Computed values

monoclinic YInW2N6 (space group P2_1/c) (treated as non-magnetic) was studied in r²SCAN, where its formation energy from the elements equals -0.68 eV/atom.
Within r²SCAN, monoclinic Ca5CAs2 (space group P2_1/c) is found to have a magnetization M of 0.00 μB/atom.
Within r²SCAN, monoclinic K2Ba2GaGe2 (space group Pm) is found to have a mass per unit volume of 3.18 g/cm³, a formation energy ΔEcp relative to the most competing phases of 38 meV/atom, a cohesive energy of the solid of 2.79 eV/atom and a N(EF) of 0.50 per eV per atom.
Within r²SCAN, tetragonal TmFe4Al8 (space group I4/mmm) is found to have a volume per atom of 14.4 Å³ per atom.
rhombohedral Mg4CdZnNiO7 (space group R3m) was studied in r2SCAN+U, where its magnetization M equals 0.00 μB/atom.
Within r2SCAN+rVV10, Y3BiO6 (space group R-3m) is found to have a theoretical Eg (direct) of 1.90 eV.
Within HSE, Ni2FeSbO6 (space group R3) is found to have a largest local moment of 3.99 Bohr magnetons, a magnetization of 0.56 T and a ferromagnetic stabilization energy relative to the lowest competing magnetic order of -37 meV per magnetic atom.
Within r2SCAN+rVV10, triclinic LaVS4 (space group P-1) is found to have a mass per unit volume of 4.35 g/cm³, a formation energy ΔEcp relative to the most competing phases of 78 meV/atom, a cohesive energy of the solid of 5.12 eV/atom and a N(EF) of 0.14 per eV per atom.
rhombohedral Ti2V3S6 (space group R-3) was studied in r²SCAN, where its theoretical Eg (direct) equals 0.19 eV.
Within r2SCAN+U, orthorhombic TiGeMoO6 (space group Pmn2_1) is found to have a volume per atom of 10.4 Å³ per atom.
trigonal NiZnAsBr (space group P3m1) was studied in r2SCAN+rVV10, where its formation energy from the elements equals -0.37 eV/atom.
Within r2SCAN+rVV10, monoclinic SbB2O3F3 (space group Cm) is found to have a theoretical band gap of 4.38 eV.
GaTi2TaO8 (space group Pc) was studied in r2SCANh, where its volume per atom equals 10.3 Å³ per atom.
Within r²SCAN, rhombohedral Ba4SnIr2O12 (space group R-3m) is found to have a volume per atom of 14.1 Å³ per atom.
hexagonal Ca3AlAs3 (space group P6_3/m) was studied in r²SCAN, where its bulk modulus B equals 42 GPa.
Within r²SCAN, tetragonal TiMn3C (space group P4/nmm) is found to have a magnetization M of 0.00 μB/atom.
triclinic InVO3 (space group P-1) was studied in r2SCAN+U (remark: the magnetic order is undecided), where its magnetization M equals 0.40 μB/atom.
Within r2SCAN+rVV10, rhombohedral Cs6O(NO3)(N3)3 (01-11) (space group R-3c) (remark: perhaps lowered by a distortion) is found to have a surface energy γ of 0.20 J/m^2.
Within r²SCAN, Sc5Ge2 (space group P-1) is found to have a volume per atom of 21.4 Å³ per atom.
Within HSE, tetragonal AgGaO2 (space group I-42d) is found to have a theoretical Eg (direct) of 1.75 eV. In the lab, AgGaO2 (Pna21) shows a band gap of 2.2 eV (powder).
Within HSE, orthorhombic SiB2O5 (space group Cmc2_1) is found to have a theoretical Eg (direct) of 9.09 eV.
Within r2SCAN+U, orthorhombic SrCr2O4 (space group Pmmn) is found to have a modulus of rigidity of 63 GPa and an elastic modulus (E) of 164 GPa.
Within r2SCAN+U, monoclinic Ga4VO8 (space group C2/m) (remark: not an altermagnet) is found to have a spin polarisation of the current along its most favourable direction of 0.00 %, a largest altermagnetic band splitting of 0.00 eV and a mean altermagnetic spin-splitting energy ⟨ΔE⟩ of 0.000 eV.
Within GGA-PBEsol, Ga2Ge7 (space group R-3m) is found to have a magnetization M of 0.00 μB/atom.